DFT results

| Compound | Space group | System | experiment | Theory | Remark | Result |
|---|---|---|---|---|---|---|
| cubic Ta-Nb compound Ta7Nb9 | Pm-3m | neutral V_Nb defect (next to 1 Nb and 7 Ta), 32-atom cell, Nb-rich | - | DFT-PBEsol | - | E_f 3.15 eV |
| Nb2Pt | I4/mcm | (101) surface, 12.0 Å film | - | r2SCAN+D3(BJ)-ATM+SOC | - | E_vac − E_F 4.33 eV |
| ZnWO4 | P2/c | - | volume 11.07 Å³/atom (293 K, diffraction) | DFT-r2SCAN | - | volume per atom 11.0 Å^3/atom |
| monoclinic tantalum niobium tin telluride (TaNbSnTe6) | Cm | - | - | DFT-HSE06 | - | theoretical bandgap 0.00 eV |
| Co-Ni compound Co5Ni2 | - | (001)-oriented film, about 11 Å thick ({210} on the underlying cubic axes), with Fe for the outermost Co | - | DFT-HSE06 | doubtful: the run may have ended in a false, metastable or unconverged electronic or spin state | E_vac − E_F 3.80 eV |
| rhombohedral Ta-W compound Ta5W2 | R-3m | neutral Ta_W defect, 28-atom cell, W-rich | - | PET-OMAD-S (machine-learned potential) | - | E_f 0.33 eV |
| In4AlBP4As2 | P1 | - | - | HSE12s | - | theoretical bandgap 1.19 eV |
| monoclinic hafnium selenide (Hf2Se3) | C2/c | (010) surface, 16.7 Å film | - | DFT-PBEsol | - | E_vac − E_F 4.08 eV |